At the PET-OMat-S (machine-learned potential) level, the (110) surface of Ge3Sn (space group C2/m) (11.9 Å film, hydrogen-capped) shows a surface energy relative to the bulk and H2 molecules of 0.347 J/m².
At the PBE level, HfZrTi₂N₄ (space group Pmmm) shows a density of states within about 0.4 eV of the Fermi level of 0.408 states/eV per atom.
According to r2SCAN, a v_B[0] center in ditungsten boride (space group I4/mcm) (24-site supercell) has a density of states within about 0.4 eV of the Fermi level of 0.495 states/eV per atom.
According to LDA, Mg₃Se₂S (space group Cmc2₁) has a volume of 24.7 Å³ per atom.
According to r2SCAN, ordered Sn₀.₂₅Si₀.₇₅S₂ (space group C2) has a mean electron effective mass of 0.64 electron masses.
According to revPBE, Na2TiMoO6 (space group R3) has a theoretical band gap of 1.98 eV.
According to r2SCAN, a Ga_Sc[0] center in ordered Sc₀.₅Ga₀.₅N (space group P3m1) (relative to the pure elements, supercell of 36 atoms) has a formation energy of 2.41 eV.
At the PBEsol level, the (001) surface of SrLaI4 (space group C2/c) (9.3 Å film) (remark: doubtful: it includes the strain energy of another functional's geometry) shows a surface energy of 0.38 J/m².
According to LDA, cesium lead trichloride (space group Pnma) has a formation energy of -1.70 eV per atom.
At the LDA level, the CrPtTe₂(112̄0) surface (space group P3̄m1) (8.3 Å slab) shows a density of states within about 0.2 eV of the Fermi level of 0.696 states/eV per atom and a largest spin moment on one atom of 2.904 μB.
At the r2SCAN level, a v_Al[0] center in aluminum trifluoride (space group Pm3̄m) (32-site supercell) shows a net spin moment of the cell of 3 μB and a largest spin moment on one atom of 0.402 μB.
At the r2SCAN+D3(BJ) level, a freestanding sheet of tetradymite (Bi₂Te₂S) (space group R3̄m) (number of layers: 1) shows a cleavage energy of 0.31 J/m².
According to PBEsol, the orthorhombic perovskite strontium hafnate(001) surface (space group Pnma) (5.7 Å slab) has an electron affinity of 2.07 eV.
According to LDA, the Ga₃Al₂As₃Sb₂(100) surface (space group I4̄m2) (4.2 Å slab) has an electron affinity of 4.06 eV.
At the rSCAN level, TiTaCo₂Si₂ (space group Pmn2₁) shows a density of states within about 0.4 eV of the Fermi level of 0.588 states/eV per atom.
At the MS2 level, a freestanding sheet of TaWS₄ shows a work function of 6.00 eV.
According to PBEsol, AlBN₂ (space group Cm) has a mean electronic relative permittivity of 4.788 and a long-wavelength refractive index (mean over directions) of 2.188.
At the AM05 level, HfNbCN (space group R3m) shows a density of states within about 0.4 eV of the Fermi level of 0.319 states/eV per atom.
According to r2SCAN, ThGeSe (space group I4/mmm) has a formation energy of -1.45 eV per atom.
At the revPBE level, the Fe₄Ni(001) surface (space group I4/mmm) (14.2 Å slab) shows a work function of 3.22 eV.
According to PBEsol, MnFe₅ (space group C2/m) has a lattice constant a of 8.333 Å, a lattice constant b of 3.936 Å, a lattice constant c of 4.819 Å, a density of 8.586 g/cm³, a mean distance to the nearest neighbour of 2.406 Å and a β of the conventional cell of 125.1 °.
At the LDA level, vanadium dioxide(R) shows a net magnetic moment of 0.32 μB per atom.
At the LDA level, a freestanding sheet of boron nitride (space group Fmm2) (5-layer) shows an ionization potential of 5.98 eV.
According to rev-vdW-DF2, the SnSi₂(110) surface (space group Imma) (H-terminated 7.7 Å slab) has an ionization potential of 4.92 eV.
Measurements on YF3 (Pnma) find a = 6.353, b = 6.85, c = 4.393 Å (diffraction, on the paper's own axes). At the PBE level, yttrium trifluoride (space group Pnma) shows a lattice constant a of 6.193 Å, a lattice constant b of 6.921 Å and a lattice constant c of 4.821 Å.
According to PBEsol, a Zrᵢ[0] center in ZrPtGe₂ (space group Pmn2₁) (32-site supercell) has a largest shift of a host atom of 2.012 Å.
At the AM05 level, Sn₂PbSiGe₄ (space group Pm) (remark: doubtful: it includes the strain energy of another functional's geometry) shows a formation energy of 0.16 eV per atom.
According to PBEsol, a (100) slab of PdNiGeSi (with a thickness of about 8 Å, orientation given in the ordered crystal's own axes) has a density of states within about 0.2 eV of the Fermi level of 0.442 states/eV per atom.
At the r2SCAN level, CsRbMg₂Br₃I₃ (space group P6̄m2) (remark: doubtful: it includes the strain energy of another functional's geometry) shows an energy of mixing from Cs2Mg2Br3I3 and Rb2Mg2Br3I3 in the P-6m2 structure of 1.270 meV/atom.
At the SevenNet-0 (machine-learned potential) level, a Fᵢ[0] center in rhombohedral gallium trifluoride (32-atom supercell, F-rich conditions) (remark: doubtful) shows a formation energy of 1.44 eV.
According to PBEsol, the MgZn2-type ZrOs₂(101̄0) surface (13.4 Å slab) has a surface energy of 3.07 J/m².
At the PET-OMat-S (machine-learned potential) level, a v_Cd[0] center in Cd₂ZnS₂Se (space group I4̄m2) (relative to the pure elements, supercell of 30 atoms) shows a formation energy of 2.98 eV.